First-principles data

Crystal, Space group, Case, Functional, Remark, Result, experiment
CaSO4, "Pmn2_1, orthorhombic", -, HSE06, -, computed E_g (direct) 8.062 eV, -
ordered Si0.5Sn0.5, "P-6m2, hexagonal", (0001)-plane biaxial strain: -2%, r2SCAN, -, computed E_g (direct) 0.677 eV, -
orthorhombic perovskite KNbO3, -, under +3.38% shear between [001] and [100], r2SCAN, -, computed E_g (direct) 3.506 eV, -
InMoO4F, "C2/m, monoclinic", at a pressure of 1.5 GPa, DD-RSH-CAM, -, computed E_g (direct) 7.617 eV, -
cubic MgO2, -, uniaxially strained by -1.5% along [001], DD-r²SCANH, -, computed E_g (direct) 9.101 eV, "MgO2 (Pa-3): optical gap = 4.41 eV (nanostructure, UV-Vis absorption)"
ordered W0.75Mo0.25SeTe, "Pmm2, orthorhombic", -, HSE12s, -, computed E_g (direct) 1.262 eV, -
CuAu-ordered Ga0.5Al0.5N, -, -, HSE06@PBE, -, computed E_g (direct) 4.181 eV, -
Zr2HfS2Se4, P3m1, on the lattice of Zr2PtS2Se4, rVV10, -, computed E_g (direct) 0.803 eV, -
ordered CdS0.5Se0.5, "P-4m2, tetragonal", -, GW (G0W0@PBEsol), -, computed E_g (direct) 1.357 eV, -
Cd2HgSeTe2, "Cm, monoclinic", -, r2SCAN, -, computed E_g (direct) 0.451 eV, -
MgHg2ZnSe4, R3m, -, HISS+SOC, -, computed E_g (direct) 1.184 eV, -
Sn3SeS5, "P3m1, trigonal", (0001)-plane biaxial strain: +1.5%, rVV10, -, computed E_g (direct) 0.615 eV, -
CH4, "I-43m, cubic", -, r²SCAN+D3(BJ), -, computed E_g (direct) 8.508 eV, -
MgHgZn3Se5, R3m, -, PBEsol, -, computed E_g (direct) 0.336 eV, -
ordered Sc0.2Ga0.4Al0.4N, "R3m, rhombohedral", +1% biaxial (0001) strain at constant perpendicular cell length, rev-vdW-DF2, -, computed E_g (direct) 2.479 eV, -
MgV2O6, "C2/m, monoclinic", uniaxially strained by -2.4% along [100], PBE0-1/3, doubtful: a label or description may not fit the structure that was computed, computed E_g (direct) 5.897 eV, -
InAlBP3, "Cm, monoclinic", uniaxially strained by -1.2% along [010], HSE06, -, computed E_g (direct) 1.360 eV, -
Rb2SnCl6, "R-3, rhombohedral", -, DSH, -, computed E_g (direct) 5.864 eV, "Rb2SnCl6 (Fm-3m): optical gap = 4.42 eV (powder, diffuse reflectance)"
Ga4AlBP6, "P3m1, trigonal", -, MGGAC, -, computed E_g (direct) 1.458 eV, -
Ba2RhTaO6, "Fm-3m, cubic", -, PBEsol, -, computed E_g (direct) 1.143 eV, -
Li2TiN2, "P-3m1, trigonal", uniaxially strained by +2.4% along [1-100], r²SCAN+D3(BJ)-ATM, -, computed E_g (direct) 1.632 eV, -
α-Bi2O3, "P2_1/c, monoclinic", -, MS0, -, computed E_g (direct) 2.704 eV, "Bi2O3 (β, tetragonal, P-421c): band gap = 2.58 eV"
LaLuNb2O8, "Cm, monoclinic", (001)-plane biaxial strain: -1%, HISS, -, computed E_g (direct) 5.343 eV, -
GeSb2Se4, "R-3m, rhombohedral", uniaxially strained by -2.25% along [0001], HSE06, -, computed E_g (direct) 0.271 eV, -
GaHBr, "Immm, orthorhombic", -, HSE06, -, computed E_g (direct) 2.869 eV, -
AuAl3As2Se2, "P-4m2, tetragonal", -, HSE06, -, computed E_g (direct) 1.506 eV, -
Ga2O3, "C2/m, monoclinic", -, HSE06, -, computed E_g (direct) 3.158 eV, "Ga2O3 (β, C2/m): smallest direct gap = 4.9 eV (ARPES)"
CuHg2BS4, "I-4, tetragonal", uniaxially strained by +1.5% along [100], HSE06, -, "computed E_g (direct) 1.254 eV; elastic strain energy 0.858 meV atom⁻¹; σ (uniaxial, tension positive) 0.955 GPa", -
Cs2SrMgBi2, P-4m2, -, PBE0, -, computed E_g (direct) 1.769 eV, -
Ca2PtH4, "I4/mmm, tetragonal", -, LDA, -, computed E_g (direct) 0.568 eV, -
Mg3BeP2O, P4/mmm, -, GW (G0W0@HSE06), -, computed E_g (direct) 1.305 eV, -
ZnGeO3 ilmenite, -, +2.4% biaxial (0001) strain at constant perpendicular cell length, r²SCAN+SOC, -, computed E_g (direct) 2.907 eV, -